{"formula": "Ni5Au3 intermetallic", "sg": "#139", "xc": "DFT-LDA", "magnetic moment [μ_B/atom]": 0.3}
{"formula": "Ga2Al2AsSb3", "sg": "#160", "case": "-1% (0001) biaxial strain", "xc": "GGA-PBEsol", "strain energy per atom [meV per atom]": 2.180, "average in-plane stress (tensile positive) [GPa]": -1.229}
{"formula": "lead titanium molybdenum oxide Pb2TiMoO6", "sg": "#225", "xc": "optB88-vdW", "remark": "doubtful", "magnetic moment [μ_B/atom]": 0.0}
{"formula": "cubic perovskite LaAlO3", "case": "pressure: 3 GPa", "xc": "PBE+D4+SOC", "volume per atom [A^3/atom]": 11, "lab value": "LaAlO3 (Pm-3m) at ambient pressure: volume 11.08 Å³/atom (diffraction)"}
{"formula": "hafnium zirconium tantalum selenide Hf2ZrTaSe8", "sg": "#10", "xc": "DFT-LDA", "remark": "doubtful: it includes the strain energy of another functional's geometry", "E_form [eV atom⁻¹]": -1.2}
{"formula": "Mg2Ge3O8", "sg": "#186", "xc": "PBE0", "calculated minimum direct band gap [eV]": 5.126}
{"formula": "Pd3Li intermetallic", "sg": "#221", "case": "same cell size and shape as Pd3Sn", "xc": "GGA-PBE", "mean NN distance [Å]": 2.856, "avg. NN distance at the Li site (12 neighbors) [Å]": 2.856}
{"formula": "Fe2AlO4 spinel", "sg": "Fd-3m", "case": "+2.4% shear strain between [001] and [110]", "xc": "MACE-MPA-0 (machine-learned potential)", "strain energy per atom [meV per atom]": -3.564, "shear stress τ [GPa]": 0.278}
{"formula": "MgGe2SiO5", "sg": "P3m1", "xc": "vdW-DF-cx", "remark": "doubtful: it includes the strain energy of another functional's geometry", "E_form [eV atom⁻¹]": -1.7}
{"formula": "yttrium tantalum oxide YTaO4", "sg": "#115", "xc": "HSE06+D3(BJ)-ATM", "calculated band-gap energy [eV]": 4.0, "lab value": "YTaO4 (P2/c): optical gap 5.1 eV (at an unstated temperature, from absorption and luminescence, on a powder)"}
{"formula": "Ru5Ni intermetallic", "sg": "#164", "xc": "GGA-PBEsol", "E_form [eV atom⁻¹]": 0.0}
{"formula": "barium zirconium titanium oxide Ba3ZrTi2O9", "sg": "#38", "case": "+2% (001) biaxial strain", "xc": "r²SCAN", "strain energy per atom [meV per atom]": 11.12, "average in-plane stress (tensile positive) [GPa]": 6.353}
{"formula": "ordered In0.5Ga0.5Sb", "sg": "#216", "xc": "GGA-PBEsol", "volume per atom [A^3/atom]": 32}
{"formula": "RhPd2 intermetallic", "sg": "#12", "case": "-2.25% axial strain in the [100] direction", "xc": "PET-MAD-S 1.6 (machine-learned potential)", "volume per atom [A^3/atom]": 14}
{"formula": "In3Ga2AlAs6", "sg": "P3m1", "xc": "HSE", "calculated minimum direct band gap [eV]": 0.539}
{"formula": "tetragonal NaNbO3", "sg": "P4/mbm", "case": "-1% biaxial strain in the (110) plane", "xc": "GGA-PBE", "average electron effective mass [m_e]": 0.41}